We ran DFT (PBE) on rocksalt scandium monoselenide (+0.75% uniaxial strain along [110]) and found that its volume is 20.6 Å³ per atom. Measurements on unstrained ScSe (Fm-3m) find a volume of 20.09 Å³/atom (diffraction).
When monoclinic AsBa₂Bi₃Mg₄ [Cm] is calculated with DFT (PBEsol), the volume is 31.5 Å³ per atom.
When trigonal CNbOV [P3m1] is calculated with AM05, the volume is 9.8 Å³ per atom.
We ran r2SCAN meta-GGA on hexagonal AlCNbW [P6̄m2] and found that its volume is 13.8 Å³ per atom.
When tetragonal AlGaP₂ [P4̄m2] (+2.4% biaxial strain in the (110) plane) is calculated with DFT-LDA, the volume is 20.4 Å³ per atom.
When AlB2-type zirconium boride (+1.6% uniaxial strain along [11-20]) is calculated with r2SCAN meta-GGA, the volume is 10.4 Å³ per atom. When unstrained ZrB2 (P6/mmm) is measured, the volume is 10.18 Å³/atom (diffraction).
We ran DFT-LDA on tetragonal C₂TiV [P4/mmm] and found that its volume is 9.1 Å³ per atom.
We ran DFT-LDA on cubic AgLi₂Sn [F4̄3m] and found that its volume is 16.3 Å³ per atom. In the lab, AgLi2Sn (F-43m) shows a volume of 17.58 Å³/atom (diffraction).
We ran DFT-LDA on TiSiC2 [P-4m2] (-2.4% biaxial strain in the (110) plane) and found that its volume is 11.1 Å³ per atom.
When tetragonal NiZr₂ [I4/mcm] (+1.2% uniaxial strain along [100]) is calculated with EAM (force field), the volume is 17.8 Å³ per atom. Measurements on unstrained NiZr2 (I4/mcm) find a volume of 18.47 Å³/atom (diffraction).
We ran MACE-MPA-0 (machine-learned potential) on tetragonal N₂NbTa [P4/mmm] and found that its volume is 11.0 Å³ per atom.
When tetragonal AlGa₂N₄Sc [P4̄m2] is calculated with DFT (PBE), the volume is 12.2 Å³ per atom.
When O3-sodium cobalt oxide is calculated with DFT (PBEsol), the volume is 9.3 Å³ per atom.
We ran PET-OMat-S (machine-learned potential) on tetragonal N₄NbZr₃ [P4/mmm] and found that its volume is 11.9 Å³ per atom.
When cubic yttrium(III) phosphide (YP) [Fm3̄m] is calculated with DFT (PBEsol), the volume is 22.0 Å³ per atom. When it is measured, the volume is 22.57 Å³/atom (diffraction).
When tetragonal AlBP₂ [P4̄m2] (-1% uniaxial strain along [100]) is calculated with PET-OMAD-S (machine-learned potential), the volume is 15.6 Å³ per atom.
When ZB indium monophosphide (+0.75% biaxial strain in the (001) plane) is calculated with vdW-DF-C09, the volume is 26.1 Å³ per atom. As measured, unstrained InP (F-43m) has a volume of 25.27 Å³/atom (diffraction).
When V [Im-3m] is calculated with r2SCAN meta-GGA, the volume is 13.5 Å³ per atom. Experiment gives it a volume of 13.83 Å³/atom (diffraction).
We ran r2SCAN meta-GGA on 3C-metallic silver and found that its volume is 17.3 Å³ per atom. Measurements on Ag (Fm-3m) find a volume of 16.87 Å³/atom (diffraction).
We ran r2SCAN meta-GGA on SrPd2As2 [I4/mmm] and found that its volume is 19.9 Å³ per atom.
When tetragonal AgMo [P4/nmm] is calculated with r2SCAN meta-GGA, the volume is 16.7 Å³ per atom.
When trigonal CN₂NbW₂ [P3m1] is calculated with DFT (PBEsol), the volume is 10.4 Å³ per atom.
We ran PET-MAD-S 1.6 (machine-learned potential) on cubic gallium monoarsenide and found that its volume is 22.8 Å³ per atom. When GaAs (F-43m) is measured, the volume is 22.59 Å³/atom (diffraction).
When hexagonal C₂Zr [P6/mmm] is calculated with r2SCAN+SOC, the volume is 9.8 Å³ per atom.
We ran r2SCAN meta-GGA on rhombohedral sodium azide (at 5 GPa) and found that its volume is 12.4 Å³ per atom.
We ran r2SCAN meta-GGA on fluorite CdF2 [Fm-3m] (at 6 GPa) and found that its volume is 12.4 Å³ per atom. In experiments on CdF2 (Fm-3m) at ambient pressure, the volume is 13.03 Å³/atom (diffraction).
When Mg2STe [P-4m2] is calculated with PET-MAD-S 1.6 (machine-learned potential), the volume is 27.7 Å³ per atom.
When VZr2CN2 [P3m1] is calculated with PET-OMAD-S (machine-learned potential), the volume is 10.9 Å³ per atom.
We ran optB88-vdW on tetragonal B₂LaMo₂ [I4/mmm] and found that its volume is 15.8 Å³ per atom.
When RbO3Br [R3m] is calculated with DFT-LDA, the volume is 16.0 Å³ per atom.
When cubic platinum (Pt) [Fm3̄m] (-1.2% biaxial strain in the (001) plane) is calculated with MACE-MPA-0 (machine-learned potential), the volume is 15.6 Å³ per atom. In the lab, unstrained Pt (Fm-3m) shows a volume of 15.09 Å³/atom (diffraction).
We ran DFT (PBE) on rock-salt ScAs [Fm-3m] (-1% biaxial strain in the (001) plane) and found that its volume is 20.3 Å³ per atom. When unstrained ScAs (Fm-3m) is measured, the volume is 20.39 Å³/atom (diffraction).